Crystal & measured & Functional & Lattice parameter a [Å] & Lattice parameter b [Å] & Unit cell dimension c [Å] \\
\hline
KTP-type TlTiO(PO$_{4}$) & a = 12.906, b = 6.468, c = 10.519 Å (293 K, diffraction, on the paper's own axes) & revPBE & 13.261 & 6.645 & 10.785 \\